Computed values

| Formula | Symmetry | Case | Theory | Remark | Result | observed |
|---|---|---|---|---|---|---|
| Mn$_5$Nb$_4$V | P4/mmm, tetragonal | - | DFT-r2SCAN | - | calculated bandgap energy 0.00 eV | - |
| S$_2$Se$_2$SnZr | Cm, monoclinic | freestanding sheet, layer number N = 1 | rev-vdW-DF2 | doubtful | work function Φ 6.25 eV | - |
| (001) AlSbTe$_3$ surface | P-1, triclinic | thickness t = 21.5 Å | DFT-HSE06 | - | E$_{vac}$ − E$_{CBM}$ 4.34 eV | - |
| MgCdZn2Se4 | I-42m | Cu substituting for Mg, 1 in 5 | DFT-PBEsol | - | substitution energy 2.71 eV | - |
| (10-10) δ-Al$_3$Pd$_2$ surface | - | thickness t = 18.2 Å | r2SCAN+rVV10 | - | density of states within about 0.2 eV of the Fermi energy 0.263 states/eV per atom | - |
| BaMnP2S8 | P-3 | - | DFT (LDA) | - | net magnetization 0.25 μB per atom | - |
| InPd$_2$Y$_2$ | P4/mbm, tetragonal | Ni atom occupying a Pd lattice site, 1 out of 12 | DFT-PBEsol | - | density of states within about 0.4 eV of the Fermi energy 0.599 states/eV per atom | - |
| Mo$_8$TaW$_3$ | Immm, orthorhombic | - | EAM (force field) | - | V/N 15.9 Å^3/atom | - |
| In$_4$Ti$_5$ | - | (110)-oriented slab, slab thickness of about 7 Å | DFT-r2SCAN | - | work function Φ 4.37 eV | - |
| CaMg$_{11}$Pd | C2/m, monoclinic | - | DFT-PBEsol | - | bulk modulus 41 GPa | - |
| (100) GeHgK$_2$Se$_4$ surface | I-42m, tetragonal | thickness t = 11.9 Å | DFT-HSE06 | - | γ$_{surf}$ 0.18 J/m² | - |
| B$_2$CoN$_2$NiY$_2$ | P-4m2, tetragonal | - | DFT-PBEsol | - | lattice parameter a 3.451 Å; unit-cell edge length c 7.416 Å | - |
| tetradymite-type Bi$_2$SeTe$_2$ | - | - | TM | - | calculated maximum gap around the Fermi energy 0.422 eV; calculated HOMO-LUMO energy gap ΔE$_{HL}$ 0.422 eV | band gap = 0.3 eV (kawazulite, rhombohedral tetradymite-type, single crystal, 295 K, infrared reflectance with Kramers-Kronig analysis) |
| As$_2$Nb$_5$P$_4$Ta | Cm, monoclinic | neutral Nb vacancy (site 3 of 5), relative to the pure elements, supercell of 36 atoms | DFT-r2SCAN | - | formation energy E$_f$ 4.77 eV | - |
| PtAuAg2 | Pmm2 | (110) surface, 6.9 Å film | DFT-PBEsol | - | density of states within about 0.2 eV of the Fermi energy 0.355 states/eV per atom | - |
| SbTeCl | P3m1 | sheet, 2 layers | PBEsol+D3(BJ) | - | calculated bandgap energy 0.59 eV | - |
| ZrSn3S7Se | Pm | neutral S vacancy (site 6 of 7), 36-atom cell, from the pure elements | HSE06+D3(BJ) | doubtful: it includes the strain energy of another functional's geometry | formation energy E$_f$ 2.14 eV | - |
| Bi$_4$BrCa$_4$Cl$_2$IO$_8$ | Cm, monoclinic | - | DFT-HSE06 | - | average distance from Br to its 22 nearest neighbors 3.766 Å; average distance from Cl to its 22 nearest neighbors 3.772 Å | - |
| (100) Rh$_2$SiTi surface | I4/mmm, tetragonal | thickness t = 3.9 Å | DFT-HSE06 | doubtful | work function Φ 4.02 eV | - |
| Al$_4$Co$_2$TaTi | P4mm, tetragonal | - | DFT (LDA) | - | density of states within about 0.4 eV of the Fermi energy 0.696 states/eV per atom | - |
| (11-20) BaHfP$_2$ surface | R-3m, rhombohedral | thickness t = 5.8 Å | DFT-PBEsol | - | calculated bandgap energy 0.00 eV | - |
| SrCaH2B5O10Cl | P1 | Al substituting for B (site 5 of 5), 1 in 10 | DFT-PBEsol | - | substitution energy 0.21 eV | - |
| InPS2Se2 | P1 | Y substituting for In, 1 in 6 | DD-r2SCANH | - | calculated maximum gap around the Fermi energy 3.309 eV; calculated HOMO-LUMO energy gap ΔE$_{HL}$ 3.309 eV | - |
| (001) calcium diselenite surface | C2/c, monoclinic | thickness t = 10.7 Å | r2SCAN+D3(BJ) | - | E$_{vac}$ − E$_{CBM}$ 3.01 eV | - |
| CuSiSm | P6$_3$/mmc, hexagonal | - | DFT-r2SCAN | - | density of states within about 0.2 eV of the Fermi energy 1.170 states/eV per atom; spin polarization near E$_F$ 76.48 %; maximum local spin moment 5.476 μB | - |
| hexagonal Laves phase Ir$_2$Mg | - | - | r2SCAN+SOC | doubtful: it includes the strain energy of another functional's geometry | formation enthalpy -0.32 eV per atom | - |
| Co$_3$Ge$_2$Si | P-3m1, trigonal | - | RPA@PBEsol | doubtful: it includes the strain energy of another functional's geometry | ΔH$_{mix}$ relative to CoSi (Pm-3m) and CoGe (Pm-3m) 4.261 meV/atom | - |
| La2Pd6Zn | P-3m1 | (0001) surface, 11.7 Å film | rev-vdW-DF2 | - | calculated bandgap energy 0.00 eV | - |
| As$_7$Cd$_4$P | P1, triclinic | - | HSEsol | - | calculated bandgap energy 1.61 eV | - |
| (100) CoSiTa$_4$ surface | I422, tetragonal | thickness t = 12.2 Å | HISS+SOC | - | density of states within about 0.2 eV of the Fermi energy 0.452 states/eV per atom | - |
| Cu$_2$Sc$_2$Zn$_3$ | C2/m, monoclinic | Ga atom occupying a Zn lattice site (12-fold site), 1 out of 12 | DFT-PBEsol | - | substitution energy -0.35 eV | - |
| PdPt$_2$Zn$_4$ | I4/mmm, tetragonal | neutral Zn-on-Pt antisite defect, 28-atom supercell | DFT-HSE06 | - | density of states within about 0.4 eV of the Fermi energy 0.232 states/eV per atom | - |